Calculated properties

In experiments on LaVO4 (P21/c), the volume is 13.90 Å³/atom (293 K, diffraction). LaVO$_{4}$ [I4$_{1}$/a] was studied in MACE-MPA-0 (machine-learned potential), where its atomic volume equals 13.8 Å^3/atom.
In the lab, ZrPtGe (Pnma) shows a volume of 16.91 Å³/atom (295 K, diffraction). Within DFT (PBEsol), ZrPtGe [F$\bar{4}$3m] is found to have an atomic volume of 19.2 Å^3/atom.
Within optPBE-vdW, ordered Ag$_{2}$SnSe$_{1.5}$S$_{0.5}$Te [P1] is found to have an atomic volume of 30.3 Å^3/atom.
Within hybrid DFT (HSE06), Cd$_{4}$Hg$_{2}$Se$_{2}$TeS$_{3}$ [C2] (P = 6 GPa) is found to have an atomic volume of 25.8 Å^3/atom.